DFT results

In3BAs2Sb2 (space group Cm) by r2SCAN => formation enthalpy -0.1 eV atom⁻¹
gamma-O5Ti3, selenium substitutional on oxygen (site 1 of 3), site fraction 1/20 by r2SCAN+rVV10 (remark: doubtful: the average over energy may be far from the value at the Fermi level itself, and can even change the other way) => D(E) averaged from about 0.4 eV below to about 0.4 eV above EF 0.642 states/eV per atom
ordered Sn0.6Ge0.4 (space group Cm), antimony substitutional on germanium (next to 3 Ge and 1 Sn), site fraction 1/12 by r2SCAN (remark: doubtful) => substitution energy E_sub 0.2 eV
Ga3RuY (space group Pm-3m) by r2SCAN => a-axis length 6.389 Å
ordered In0.75Ga0.25As (space group Pm), tin substitutional on arsenic (site 4 of 4), site fraction 1/16 by LDA (remark: doubtful: it includes the strain energy of another functional's geometry) => substitution energy E_sub 1.3 eV
CoO6Sb2(11-20) surface (space group P-31m), film 10.4 angstroms in thickness by r2SCAN (remark: not the ground state) => magnetic moment 0.3 μB per atom
TaSn2 (space group Fddd), (100) surface, 7.0 Å film by HSE06 (remark: doubtful: it includes the strain energy of another functional's geometry) => E_surf 1.5 J m⁻²
AgPtSc(001) surface (space group P4/nmm), film 8.7 angstroms in thickness by HSEsol+SOC => calculated energy gap 0.0 eV
Co3Ni2Pd5 (space group P3m1) by WC (remark: doubtful: it includes the strain energy of another functional's geometry) => formation enthalpy 0.1 eV atom⁻¹
S2Se2TaW (space group P3m1), neutral sulfur-on-tungsten antisite, simulation box of 24 atoms by r2SCAN+rVV10 => D(E) averaged from about 0.4 eV below to about 0.4 eV above EF 0.504 states/eV per atom
In3Te(11-20) surface (space group R-3m), film 8.2 angstroms in thickness by HSE03+SOC => D(E) averaged from about 0.2 eV below to about 0.2 eV above EF 0.337 states/eV per atom
PtSe2Br2 (space group C2/m) by HLE17 => calculated energy gap 0.6 eV
Mo2V7(100) surface (space group C2/m), film 9.0 angstroms in thickness by PBEsol => D(E) averaged from about 0.2 eV below to about 0.2 eV above EF 1.204 states/eV per atom
Al3Ga3InN7 (space group Cm) by r2SCAN => average bond length from In to its 4 closest atoms 2.128 Å, average bond length from Ga to its 4 closest atoms 1.959 Å
K2CaMgAs2 (space group P-4m2), Sn substituting for As, 1 in 8 by r2SCAN => a-axis length 4.828 Å, lattice constant c 7.904 Å, average of the 4 shortest interatomic distances from the doping site 3.055 Å, per-atom volume change ΔV/V0 2.926 %
Al2BaO4 (space group P6_322) by HSE06 => mean atomic volume 15 A^3/atom [experiment: volume 14.88 Å³/atom (diffraction)]
PtS2Se2Sn (space group C2/m) by r2SCAN+D3(BJ) => mean atomic volume 22 A^3/atom
Zr3Co2Ga4 (space group C2/m), (110) surface, 14.9 Å film by r2SCAN => mean nearest-neighbour distance 2.451 Å, geometric slab thickness excluding atomic radii 13.54 Å, separation of the closest pair of atoms 2.329 Å
Nb2Mo2AlC3 (space group P63/mmc) by TASK => D(E) averaged from about 0.4 eV below to about 0.4 eV above EF 0.418 states/eV per atom
SrFeO6I (space group P312), neutral I interstitial, 27-atom cell by r2SCAN (remark: not the ground state) => net spin magnetisation per cell 14 μ_B, largest local spin magnetic moment μ_spin 3.962 μ_B
BiGa2Sn2(100) surface (space group P4/mbm), film 12.8 angstroms in thickness by PBEsol => electron work function 4.0 eV
Ag2MgSe4Sn (space group I-4) by PBEsol => calculated energy gap between occupied and unoccupied states 0.194 eV
MoN2WZr (space group Cc) by PET-MAD-S 1.6 (machine-learned potential) => bulk modulus 270 GPa
CGe5Si4(11-20) surface (space group R3m), film 7.6 angstroms in thickness by PET-OMat-S (machine-learned potential) => E_surf 0.8 J m⁻²
C2O6Ti (space group P2_1/c), bismuth substitutional on titanium, site fraction 1/4 by PBEsol (remark: doubtful: the cell isn't fully relaxed) => net spin magnetisation per cell 1 μ_B, largest local spin magnetic moment μ_spin 0.093 μ_B
InLa2Pd2 (space group P4/mbm) by MACE-MPA-0 (machine-learned potential) => mean atomic volume 25 A^3/atom
F6Mg2Sr(11-20) surface (space group P-31m), film 7.9 angstroms in thickness by r2SCAN => E_vac − E_VBM 8.8 eV
Al2C3Ti4V (space group R-3m), boron substitutional on carbon (next to 3 Ti and 3 V), site fraction 1/12 by PBEsol => substitution energy E_sub 1.0 eV
β-CuI (space group P-3m1) by LDA => directional harmonic mean hole mass ⟨1/mh*⟩⁻¹ 0.683 mₑ [experiment: CuI (F-43m): hole mass 1.4 m_e (from emission band temperature shift, exciton-electron collision emission)]
Ni2PdPt, (11-20) thin film, ~8 Å thick, outermost Pd replaced by Co by HSE06 => D(E) averaged from about 0.2 eV below to about 0.2 eV above EF 0.204 states/eV per atom, spin polarisation near the Fermi level -8.65 %, largest local spin magnetic moment μ_spin 2.369 μ_B
HPbOI (space group Pnma), Sb substituting for Pb, 12.5% Sb by HSE06 => calculated widest DOS gap near the Fermi level EF 1.594 eV, calculated energy gap between occupied and unoccupied states 1.591 eV, net spin magnetisation per cell 1 μ_B, largest local spin magnetic moment μ_spin 0.180 μ_B
Hf2Pt2Sc (space group P4/mbm), neutral scandium vacancy, vs. pure elements, 30 atoms/cell by PET-MAD-S 1.6 (machine-learned potential) => E_f 2.3 eV